Simulation summary

Within r2SCAN+rVV10, SrCaMgBi2 in Cmc21 is found to have a mean phonon frequency (Sr) of 90 cm-1, a mean phonon frequency (Ca) of 159 cm-1, a mean phonon frequency (Mg) of 211 cm-1 and a mean phonon frequency (Bi) of 72 cm-1. Within r2SCAN, Ba3W2O9 in R-3m is found to have a volume of 14.2 Å³/atom. When Ba3W2O9 (R-3c) is measured, the volume is 14.77 Å³/atom (diffraction). GaAl3As4 in P-43m was studied in r2SCAN+SOC, where its undoped Seebeck coefficient with scattering by density of states (900 K) equals -753 μV/K. Conduction-band electrons in Li3P7 in P212121 was studied in r2SCAN+SOC, where its highest power factor over relaxation time (300 K) equals 14 ×10¹⁰ W/(m K² s), its highest power factor over relaxation time (600 K) equals 20 ×10¹⁰ W/(m K² s) and its highest power factor over relaxation time (900 K) equals 22 ×10¹⁰ W/(m K² s). RbZn2(HPO4)(PO4) in P-1 was studied in r2SCAN, where its rms displacement at 298 K (Rb, a) equals 0.148 Å, its rms displacement at 298 K (Rb, b) equals 0.160 Å, its rms displacement at 298 K (Rb, c) equals 0.129 Å, its rms displacement at 298 K (Zn, a) equals 0.117 Å, its rms displacement at 298 K (Zn, b) equals 0.104 Å and its rms displacement at 298 K (Zn, c) equals 0.114 Å. Within r2SCAN, MnB4 in Pnnm is found to have a highest phonon frequency of 971 cm-1, a mean phonon frequency of 579 cm-1, a Debye temperature of the mean phonon frequency of 1111 K, a widest phonon gap of 120 cm-1, a zero point energy of 107.7 meV/atom and an isochoric specific heat at 298 K of 0.702 J/(g K). Experiment gives MnB4 (monoclinic, P21/c) a Debye temperature of 1095 K (calorimetric, thermal-relaxation calorimetry). RbPbIO6 in P6322 was studied in r2SCAN, where its refractive indices for light polarised (across c) equals 1.899 and its refractive indices for light polarised (along c) equals 1.546. LaCu3Co4O12 in Im-3 was studied in r2SCAN+U, where its volume equals 9.2 Å³/atom. Within r2SCAN, BaGa2O4 in Ama2 is found to have a theoretical band gap of 3.72 eV. Within r2SCAN+rVV10, InSbTe2 in R3m is found to have a formation energy of -0.15 eV/atom. Within r2SCAN+rVV10, Ag2MgSiSe4 in I-42m (at 300 K) is found to have a lattice thermal conductivity within one 100 nm grain (a) of 0.69 W/(m K), a lattice thermal conductivity within one 100 nm grain (b) of 0.69 W/(m K) and a lattice thermal conductivity within one 100 nm grain (c) of 0.42 W/(m K). Ba3Hf2TiO9 in P-3m1 was studied in r2SCAN, where its rms displacement along one axis at 0 K (Ba) equals 0.035 Å, its rms displacement along one axis at 0 K (Hf) equals 0.026 Å, its rms displacement along one axis at 0 K (Ti) equals 0.039 Å and its rms displacement along one axis at 0 K (O) equals 0.059 Å.